Calculated properties

Formula & Symmetry & Case & Theory & Remark & Result & measured \\
\hline
Pb$_2$In$_2$Se$_5$ (lead indium selenide) & P$\bar{3}$m1 & cell parameters taken from Pb$_2$Bi$_2$Se$_5$ & HSE06 & - & theoretical E$_g$^dir 0.834 eV & - \\
Nb3ZrO8 & Cmmm & - & SevenNet-l3i5 (machine-learned potential) & - & polycrystalline shear modulus in the Voigt-Reuss-Hill approximation 52.79 GPa; E$_{VRH}$ 147.8 GPa; Poisson's ratio (Voigt–Reuss–Hill average) 0.400; polycrystalline longitudinal elastic wave velocity v$_l$ 7.049 km s⁻¹; transverse sound velocity v$_t$ of the polycrystalline aggregate 2.882 km s⁻¹; θ$_D$^el 438.9 K & - \\
Ag$_2$HgSnSe$_4$ (silver mercury tin selenide) & I$\bar{4}$2m & - & PBE & doubtful: it includes the strain energy of another functional's geometry & formation energy from the elements -0.2 eV per atom & - \\
stannite-type copper zinc germanium sulfide & - & cell parameters taken from Cu$_2$ZnSnS$_4$ & PBEsol & - & average nearest-neighbor distance ⟨d$_{NN}$⟩ 2.317 Å; Ge-site bond length averaged over the 4 nearest neighbours 2.305 Å & - \\
wurtzite GaP & P63mc & - & PBE0@PBE & - & theoretical E$_g$ 2.7 eV & GaP (P63mc): band gap = 2.19 eV (nanostructure, film, 10 K, photoluminescence excitation) \\
intermetallic Au$_3$Cu$_4$ & Imm2 & - & EAM (force field) & doubtful: it relaxed to a cell whose proportions differ from the given one's by over 8% & polycrystalline shear modulus in the Voigt-Reuss-Hill approximation 42.30 GPa; E$_{VRH}$ 118.4 GPa; Poisson's ratio (Voigt–Reuss–Hill average) 0.400; polycrystalline longitudinal elastic wave velocity v$_l$ 4.164 km s⁻¹; transverse sound velocity v$_t$ of the polycrystalline aggregate 1.702 km s⁻¹; θ$_D$^el 239.6 K & - \\
MgSnSTe & P4/mmm & - & PBE & - & mean atomic volume 26 A^3/atom & - \\
sodium peroxide (NaO) & Immm & ε$_{biax}$ = -3.6% in the (010) plane, all other strains zero & PBE & - & electron effective mass m* 0.77 m₀ & - \\